DFT results

PBE run on ordered Ga1.5Al0.5O3 in Cm finished: calculated band gap = 2.83 eV [experiment: Ga1.5Al0.5O3 (alloy, monoclinic beta, C2/m): band gap 5.15 eV (film, XPS energy loss onset)]
PBEsol run on CuZnS2 in P-4m2, neutral S vacancy, 32-atom cell finished: density of states within about 0.4 eV of the Fermi level = 0.487 states/eV per atom
PBEsol run on RuHfSr2O6 in I4/m finished: density of states within about 0.4 eV of the Fermi level = 0.290 states/eV per atom, spin polarisation near the Fermi level = -65.30 %, largest spin moment on one atom = 1.059 μB
PBEsol run on C15 Mo2Hf, Zn_{Mo} defect, 1/16 substitution finished: lattice constant a = 7.477 Å, mean distance from the doped site to its 6 nearest neighbours = 2.655 Å, change in volume per atom = -0.489 %
CHGNet 0.3.0 (machine-learned potential) run on HfTeSe, ultrathin sheet (remark: doubtful: the cell and its end members may not have kept one structure) finished: energy of mixing from HfSe2 and HfTe2 as such sheets = -0.016 meV/atom
PBEsol run on zinc silicon nitride in P3m1, at a (0001) biaxial strain of -0.75%, indices referred to the ordered structure's axes finished: lattice constant a = 3.021 Å, lattice constant c = 5.228 Å
PBEsol run on SnPb in Cm finished: volume = 38.1 Å³ per atom
r2SCAN run on calcite-type indium(III) borate, N_{O} defect, x_N = 4.17% finished: lattice constant a = 4.862 Å, lattice constant c = 15.54 Å, mean distance from the doped site to its nearest neighbour = 1.453 Å, change in volume per atom = 0.572 %
rVV10 run on CdCl2 in R-3m, sheet, 1 layer finished: mean electron effective mass = 0.46 electron masses
PBEsol+D3 run on cadmium diarsenide in I4122, In_{Cd} defect, 1/8 substitution finished: calculated gap between filled and empty levels = 0.000 eV
LDA run on SnGe7 in R3m, Ga substituting for Ge (site 6 of 7), 1 in 28 finished: density of states within about 0.4 eV of the Fermi level = 0.103 states/eV per atom
PBEsol run on Al3NiPt in P3m1 finished: elastic constant C33 = 309.1 GPa, elastic constant C44 = 87.99 GPa, Poisson's ratio (Hill average) = 0.266, longitudinal speed of sound in a polycrystal = 5.907 km/s, transverse speed of sound in a polycrystal = 3.333 km/s, elastic Debye temperature = 450.2 K
SevenNet-l3i5 (machine-learned potential) run on Co2ReWP2(100) surface in Pmn21, 7.6 Å thin film finished: surface energy = 1.85 J/m²
LDA run on titanium diantimonide(101) surface in I4/mcm, 6.5 Å thin film finished: work function = 4.45 eV
PET-MAD-S 1.6 (machine-learned potential) run on rock-salt ZrN in Fm-3m finished: formation energy = -1.98 eV per atom [experiment: formation enthalpy -365.3 kJ/mol (298.15 K)]
SevenNet-l3i5 (machine-learned potential) run on rutile vanadium(IV) oxide(001) surface in P42/mnm, 7.0 Å thin film finished: surface energy = 1.30 J/m²